Calculated properties

Formula & Symmetry & System & Functional & Remark & Result & experiment \\
\hline
tetragonal Pb$_{2}$HfSnO$_{6}$ & P4/mmm & - & PBE & - & average electron effective mass 0.30 m_0 & - \\
tetragonal W$_{5}$Co$_{2}$MnNi$_{2}$ & P4/mmm & - & PBEsol & - & V/N 13.0 Å³ per atom & - \\
CaCu5-type SrCu$_{5}$ & - & ε$_{biax}$ = +1.5% in the (0001) plane & PBE & - & density of states within about 0.2 eV of the Fermi energy 0.450 states/eV per atom; E$_{strain}$ 2.712 meV/atom; mean in-plane stress (negative in compression) 1.798 GPa & - \\
monoclinic YGa$_{3}$Al$_{4}$N$_{8}$ & Pm & - & PBE & - & average electron effective mass 0.25 m_0 & - \\
Zn8S4Se3Te & P3m1 & - & Stillinger-Weber (force field) & - & B$_{0}$ 91 GPa & - \\
tetragonal HfZrN$_{2}$ & P4/mmm & pressurized to 6 GPa & PBE & without LO-TO splitting & top zone-centre optical mode 533 cm^-1 & - \\
trigonal Ti$_{3}$Mo$_{3}$Al$_{2}$C$_{4}$ & P3m1 & pressurized to 10 GPa & r2SCAN & - & V/N 11.8 Å³ per atom & - \\
orthorhombic Ag$_{5}$CuSn$_{2}$ & Pmm2 & - & PBE & doubtful: it includes the strain energy of another functional's geometry & E$_{form}$ 0.03 eV/atom & - \\
tetragonal InAlP$_{2}$ & P$\bar{4}$m2 & uniaxially strained by +0.8% along [001] & LDA & - & theoretical minimum direct band gap 1.701 eV & In0.5Al0.5P (zincblende random alloy, F-43m): smallest direct gap = 2.6 eV (film, low-temperature optical absorption) \\
trigonal YScO$_{3}$ & P3m1 & - & WC & - & V/N 12.1 Å³ per atom & - \\
orthorhombic CdMnTe$_{2}$ & Cmmm & ε$_{biax}$ = -2% in the (100) plane & PBE+rVV10L+U & - & maximum spin magnetic moment on a single atom 4.515 μB & - \\
trigonal HgCd$_{2}$S$_{2}$Se & P3m1 & under +4.5% shear between [0001] and [11$\bar{2}$0] & PBEsol0 & - & theoretical band-gap energy 1.50 eV & - \\
rhombohedral NiO & R$\bar{3}$m & uniaxially strained by +1.2% along [0001] & PBEsol & doubtful & orientationally averaged effective hole mass (harmonic average) 0.909 m_0 & unstrained NiO (rocksalt, Fm-3m): hole mass = 6 m_e \\
hexagonal InGaSeTe & P$\bar{6}$m2 & - & PET-MAD-S 1.6+D3(BJ) (machine-learned potential) & - & frequency of the lowest Γ-point optical mode (negative values denote imaginary frequencies) 17.97 cm^-1 & - \\
ScAlN2 & P4/mmm & +2% biaxial strain in the (001) plane & GW (G0W0@PBE) & - & theoretical band-gap energy 1.83 eV & - \\
tetragonal MgLa$_{6}$Al & P4/mmm & - & optB88-vdW & doubtful: it includes the strain energy of another functional's geometry & E$_{form}$ -0.11 eV/atom & - \\
hexagonal IrCu & P$\bar{6}$m2 & +2.25% (0001) biaxial strain, out-of-plane dimension fixed & PBE & - & density of states within about 0.2 eV of the Fermi energy 1.354 states/eV per atom; mean Fermi velocity ⟨v$_{F}$⟩ 2.691 10⁵ m/s; E$_{strain}$ 21.92 meV/atom & - \\
D03-ordered Fe$_{3}$Al & - & - & PBE & - & mass per unit volume 6.770 g/cm3; ⟨d$_{NN}$⟩ 2.493 Å; lattice parameter along the a axis 5.757 Å; mean distance d$_{avg}$ of the 8 nearest atoms from the Fe site 2.493 Å & density = 6.72 g/cm³ (DO3, listed for Cr-containing Fe3Al (about 5% Cr, minor Mo, Nb, Zr, B)), a = 5.793 Å (D03, XRD) \\
orthorhombic Si$_{2}$N$_{2}$O & Cmc2$_{1}$ & - & HSE06@PBE & - & theoretical minimum direct band gap 6.396 eV & - \\
tetragonal PtIn$_{2}$ & I4/mcm & - & PBE & - & mass per unit volume 11.11 g/cm3; ⟨d$_{NN}$⟩ 2.857 Å; lattice parameter along the a axis 6.738 Å; lattice constant c 5.590 Å; mean distance d$_{avg}$ of the 15 nearest atoms from the In site 3.308 Å & PtIn2 (damiaoite, Fm-3m): density = 10.94 g/cm³ (given as specific gravity) \\
rhombohedral Co$_{3}$PtNi$_{3}$ & R3m & - & PET-OMat-S (machine-learned potential) & - & B$_{0}$ 207 GPa & - \\
Al2SbAs & P-4m2 & - & r2SCAN & - & lattice parameter along the a axis 4.192 Å; lattice constant c 5.938 Å; mass per unit volume 3.990 g/cm3; ⟨d$_{NN}$⟩ 2.537 Å & - \\
Ga3AlS6 & Cm & - & PBE & doubtful & orientationally averaged effective hole mass (harmonic average) 0.886 m_0 & - \\
monoclinic Sn$_{3}$GeTe$_{8}$ & P2/m & - & rev-vdW-DF2 & - & V/N 30.4 Å³ per atom & - \\
tausonite (SrTiO$_{3}$) & - & uniaxially strained by +2.4% along [111] & GW (G0W0@PBEsol) & - & theoretical band-gap energy 3.27 eV & unstrained SrTiO3 (cubic perovskite, Pm-3m): band gap = 3.2 eV \\
tetragonal GdCo$_{9}$In$_{4}$ & I4/mcm & - & PBE+U & - & theoretical E$_{CBM}$ − E$_{VBM}$ over the mesh k-points only (may exceed the true E$_{g}$, taken as 0 if below 0.1 eV) 0.00 eV & - \\
monoclinic In$_{2}$Ga$_{8}$As$_{5}$Sb$_{5}$ & Cm & +2% (001) biaxial strain, out-of-plane dimension fixed & PBEsol & doubtful: the gap is so narrow that the bands may be crossed or inverted & theoretical minimum direct band gap 0.065 eV & - \\
rhombohedral NbV$_{2}$MoSe$_{6}$ & R3 & - & PBEsol & doubtful & V/N 19.0 Å³ per atom & - \\
monoclinic Mg$_{5}$Ge$_{3}$O$_{8}$ & Cm & pressurized to 1 GPa & rev-vdW-DF2 & - & average electron effective mass 0.54 m_0 & - \\
monoclinic Mg$_{4}$ZrTiO$_{8}$ & C2/m & - & PBEsol & doubtful & average electron effective mass 1.68 m_0 & - \\
hexagonal La$_{5}$Pb$_{3}$ & P6$_{3}$/mcm & - & PET-MAD-S 1.6 (machine-learned potential) & - & E$_{form}$ -0.75 eV/atom & formation enthalpy = -577 kJ/mol (300 K, direct isoperibol calorimetry) \\
rhombohedral InGaO$_{3}$ & R32 & +2.4% (0001) biaxial strain, out-of-plane dimension fixed & RPBE & - & average electron effective mass 0.11 m_0 & - \\